{"compound": "3R-MoS2", "space_group": "R3m", "system": "at 0.5 GPa", "observed": "MoS2 (P63/mmc) at ambient pressure: highest zone-centre phonon 470 cm⁻¹ (300 K, infrared reflectivity)", "method": "DFT (LDA)", "remark": "without LO-TO splitting", "top optical phonon [cm-1]": 472}
{"compound": "1T-TaSe2", "space_group": "P-3m1", "system": "at 2 GPa", "method": "PBE+D3(BJ)", "remark": "without LO-TO splitting", "top optical phonon [cm-1]": 273}
{"compound": "Ag5PBr2", "space_group": "R-3m, no. 166", "method": "MACE-MPA-0 (machine-learned potential)", "remark": "without LO-TO splitting", "top optical phonon [cm-1]": 282}
{"compound": "SnSi3C4", "space_group": "P-43m, no. 215", "method": "DFT-PBEsol", "remark": "without LO-TO splitting", "top optical phonon [cm-1]": 764}
{"compound": "In5BN6", "space_group": "Cm, no. 8", "method": "GFN1-xTB (tight binding)", "remark": "without LO-TO splitting", "top optical phonon [cm-1]": 925}
{"compound": "InBi", "space_group": "P4/nmm, no. 129", "system": "-2.4% uniaxial strain along [001]", "method": "PET-OMat-S (machine-learned potential)", "remark": "without LO-TO splitting", "top optical phonon [cm-1]": 120}
{"compound": "Sn2SbI", "space_group": "P3m1", "method": "PET-OMat-S (machine-learned potential)", "remark": "without LO-TO splitting", "top optical phonon [cm-1]": 135}
{"compound": "Pd2AgLi", "space_group": "Fm-3m, no. 225", "method": "PET-OMat-S (machine-learned potential)", "remark": "without LO-TO splitting", "top optical phonon [cm-1]": 312}
{"compound": "RuCoNi2Si8", "space_group": "P2/m", "method": "PET-OMat-S (machine-learned potential)", "remark": "without LO-TO splitting", "top optical phonon [cm-1]": 383}
{"compound": "CaPbZr2O6", "space_group": "I-42m, no. 121", "method": "MACE-MPA-0 (machine-learned potential)", "remark": "without LO-TO splitting", "top optical phonon [cm-1]": 763}
{"compound": "GeSe", "system": "two-dimensional crystal", "method": "DFT-PBEsol", "remark": "without LO-TO splitting", "top optical phonon [cm-1]": 238}
{"compound": "HfC", "space_group": "P63mc", "system": "-0.5% biaxial strain in the (0001) plane", "method": "DFT-PBE", "remark": "without LO-TO splitting", "top optical phonon [cm-1]": 657}